Task: estimate the PBEsol result for Nb5CN4 in P-6m2 (remark: without LO-TO splitting).
Answer: highest phonon wavenumber at q = 0 (without LO–TO splitting) 687 cm⁻¹

Q: What does SCAN+rVV10 give for ZnCuLaGe2 in I-4m2, no. 119?
A: The electronic density of states near the Fermi level (within about 0.2 eV) is 0.405 states/eV per atom.

Task: estimate the r2SCAN result for brownmillerite-type In2Sr2O5 (under uniaxial strain of -0.8% in the [100] direction).
Answer: E_strained − E_unstrained 0.321 meV atom⁻¹ and uniaxial stress (+ tensile, − compressive) -0.831 GPa

Task: estimate the r2SCAN+D3(BJ) result for PdNiTe4 in P2/m.
Answer: cell length a 5.180 Å, cell length b 3.942 Å, c 6.864 Å, mass density 8.004 g/cm^3, nearest-neighbor distance averaged over all atoms 2.606 Å and angle β between the conventional lattice vectors a and c 90.12 degrees

Q: What does optB88-vdW give for rock salt CaTe?
A: The atomic volume is 32.5 A^3/atom.
Experimentally, CaTe (Fm-3m) has a volume of 31.93 Å³/atom (diffraction).

Q: What does r2SCAN give for GaAlZn3CdNa2S8 in P1, no. 1?
A: The calculated smallest direct gap is 2.831 eV.

Q: What does PET-OMat-S (machine-learned potential) give for HgCd2Mg2Te5 in R3m, no. 160 ((0001)-plane biaxial strain: -2.4%)?
A: The E_strained − E_unstrained is 8.393 meV atom⁻¹ and the average of the two in-plane principal stresses (tension taken as positive) is -1.592 GPa.

Task: estimate the r2SCAN50 result for SnGe3Se8 in P-4, no. 81.
Answer: calculated band-gap energy 4.62 eV

Q: What does LDA give for LaBaNO in R3m, no. 160 ((10-10)-plane biaxial strain: +1.5%)?
A: The calculated smallest direct gap is 1.072 eV.

Task: estimate the PET-OMAD-S (machine-learned potential) result for Mg2Y3In in P-3m1.
Answer: VRH shear modulus G 20.47 GPa, aggregate Young's modulus Y (VRH) 53.51 GPa, elastic tensor component C11 92.43 GPa, elastic tensor component C12 29.83 GPa, elastic tensor component C13 16.96 GPa and elastic tensor component C33 104.3 GPa

Q: What does HSE06 give for SrCo3Al2 in P6/mmm?
A: The magnetic moment per atom is 0.83 μB per atom.

Task: estimate the PET-OMAD-S+D3(BJ) (machine-learned potential) result for Zn5Hg2MgSe8 in P3m1, no. 156.
Answer: VRH shear modulus G 20.47 GPa, aggregate Young's modulus Y (VRH) 55.22 GPa, elastic tensor component C11 87.15 GPa, elastic tensor component C12 48.82 GPa, elastic tensor component C13 42.12 GPa and elastic tensor component C33 107.6 GPa

Task: estimate the PBEsol result for Cs3FrBr4 in Cmmm, no. 65.
Answer: atomic volume 47.3 A^3/atom

Task: estimate the r2SCAN result for wurtzite InP in P63mc (-1.6% uniaxial strain along [11-20]).
Answer: calculated smallest direct gap 1.045 eV
In the lab, InP (P63mc) shows a band gap of 1.42 eV (nanostructure, 300 K, photoluminescence).

Task: estimate the PBEsol result for La4Lu2O9 in P3m1.
Answer: VRH shear modulus G 33.06 GPa, aggregate Young's modulus Y (VRH) 91.52 GPa, elastic tensor component C11 214.9 GPa, elastic tensor component C12 148.2 GPa and elastic tensor component C13 90.43 GPa

Task: estimate the GW (G₀W₀@HSE06) result for Zn2Pb2S3Te in P3m1, no. 156.
Answer: calculated band-gap energy 1.20 eV

Task: estimate the PBEsol result for OsNbAs in F-43m, no. 216.
Answer: wavenumber of the lowest-lying optical phonon at the Brillouin zone centre (negative if imaginary) 199.7 cm⁻¹

Task: estimate the PBEsol result for Sr2Ge4Sb3As in Cm (remark: doubtful: the gap is so narrow that the bands may be crossed or inverted).
Answer: calculated smallest direct gap 0.173 eV

Q: What does PBEsol give for TiRu2PtAl2 in Cmmm?
A: The VRH shear modulus G is 117.1 GPa, the aggregate Young's modulus Y (VRH) is 299.0 GPa, the isotropic Poisson ratio (VRH) is 0.277, the vL (polycrystal) is 6.150 km/s, the transverse acoustic velocity vT in polycrystalline form is 3.417 km/s and the θD from elastic constants is 472.7 K.

Q: What does r2SCAN give for AlGaAu2Zr2 in P-6m2, no. 187?
A: The formation energy is -0.65 eV/atom.

Task: estimate the PBEsol result for CdZn3Se4 in P-4m2 (+1.5% biaxial strain in the (110) plane).
Answer: atomic volume 23.9 A^3/atom

Q: What does PBEsol+DMFT give for NbTa3Si2 in Fmm2?
A: The maximum long-time d-shell magnetic moment in the paramagnetic phase is 0.077 μ_B, the maximum equal-time d-shell moment is 1.723 μ_B and the quasiparticle mass enhancement is 1.026.

Task: estimate the PBEsol result for TiAu2Li2S4 in I-42m, no. 121.
Answer: atomic volume 19.9 A^3/atom

Q: What does PET-OMat-S (machine-learned potential) give for Co6AlP4 in P-6m2, no. 187?
A: The VRH shear modulus G is 78.52 GPa, the aggregate Young's modulus Y (VRH) is 209.1 GPa, the elastic tensor component C11 is 339.4 GPa, the elastic tensor component C12 is 141.1 GPa, the elastic tensor component C13 is 154.5 GPa and the elastic tensor component C33 is 282.4 GPa.